Computed values

formula & symmetry & system & expt. & functional & phonon-limited resistivity at 300 K [μΩ cm] \\
\hline
Pt5AgP & P4/mmm & - & - & PBEsol & 17.0 \\
TiAuZn4 & P6/mmm & on the lattice of ZrAuZn4 & - & PBEsol & 28.1 \\
Y2InP & R-3m & - & - & PBEsol & 53.4 \\
SrMgZrPt2 & I-4m2 & on the lattice of SrMgTiPt2 & - & r²SCAN & 53.8 \\
barium digermanide & I41/amd & on the lattice of BaSi2 & - & PBEsol & 83.5 \\
HfZr2CN2 & Immm & - & - & PBEsol & 11.7 \\
silver & - & +3% biaxial strain in the (111) plane & unstrained Ag (cubic, Fm-3m): resistivity 1.59 μΩ cm (293 K) & r²SCAN & 2.1 \\
SrAlSi & I41md & - & - & PBEsol & 67.5 \\
platinum & - & +3% uniaxial strain along [001], other dimensions held & unstrained Pt (fcc, Fm-3m): resistivity 11 μΩ cm & r²SCAN & 12.5 \\
W2Mo & P4/mmm & - & - & r²SCAN & 5.9 \\
TaVSi & Imma & - & - & r²SCAN & 42.0 \\
Ti3InO & Cmmm & - & - & r²SCAN & 59.6 \\
ZrNbCN & Pmma & - & - & PBEsol & 22.8 \\
Ta3TiCN3 & Pm & - & - & r²SCAN & 48.1 \\
Zr2CO & R-3m & at 6 GPa & - & r²SCAN & 15.6 \\
V2Al & Fmmm & - & - & r²SCAN & 27.8 \\
Cu5Sn & C2 & - & Cu5Sn (phase not stated): resistivity 27.5 μΩ cm (298 K) & PBEsol & 7.1 \\
LaNi2P2 & I4/mmm & - & resistivity 152 μΩ cm (polycrystal, 300 K, four-probe ac) & r²SCAN & 32.2 \\
yttrium monotelluride & P4/nmm & on the lattice of ScTe & - & r²SCAN & 28.6 \\
TiNb2VN4 & Pmm2 & - & - & PBEsol & 26.7 \\
AlPd2Ga & Cmcm & on the lattice of MgPd2Ga & - & r²SCAN & 21.2 \\
PtRhAl2 & I-4m2 & on the lattice of PtNiAl2 & - & PBEsol & 15.1 \\
WRuNi2 & P4/mmm & - & - & PBEsol & 19.6 \\
LaPt4Zn2 & I4/mmm & - & - & r²SCAN & 30.0 \\